DFT results

formula; space group; system; theory; remark; result; measured
MoO3-II; P21/m; +3% axial strain along [100] at fixed cross-section; M08-SO; -; calculated lowest direct bandgap 7.825 eV; MoO3 (orthorhombic alpha-MoO3, Pnma): smallest direct gap = 3.2 eV (nanostructure, diffuse reflectance spectroscopy)
Rb2SiSb2; Ibam; +0.5% biaxial strain in the (010) plane; HSE06; -; "calculated lowest direct bandgap 1.435 eV; energy relative to the unstrained structure 0.274 meV/atom; average in-plane normal stress (+ tensile, − compressive) 0.220 GPa"; -
C26H18Se2; P-1; under 2 GPa pressure; rVV10; doubtful: the cell isn't fully relaxed; calculated lowest direct bandgap 1.758 eV; -
CsRbNaAs; P63mc; at 2 GPa; TASK; -; calculated lowest direct bandgap 2.165 eV; -
LaCuS2; P63/mmc; -; DD-RSH-CAM; -; "calculated lowest direct bandgap 4.326 eV; median photon energy of the optical transitions 7.867 eV"; -
Hf2ZrSiO8; P-42m; -; WC; -; calculated lowest direct bandgap 3.820 eV; -
Cs3TaSeTe3; R3m; -; HSE06; -; calculated lowest direct bandgap 2.374 eV; -
Li2CuSbS4; Pc; -; rSCAN; -; calculated lowest direct bandgap 1.234 eV; -